Benchmark for TaH6C2O2Br3 (P-1)

Volume: calculated: rVV10 14.65 Å³/atom; r2SCAN+D3(BJ) 14.68 Å³/atom; HSE06+D3 15.38 Å³/atom; r2SCAN+D3(BJ)-ATM 14.84 Å³/atom; r2SCAN+rVV10 14.44 Å³/atom; vdW-DF2 15.77 Å³/atom; r2SCAN+D3(BJ)-ATM+SOC 14.82 Å³/atom; HSE06+D3(BJ) 14.48 Å³/atom | measured: 14.38 Å³/atom (100 K, diffraction)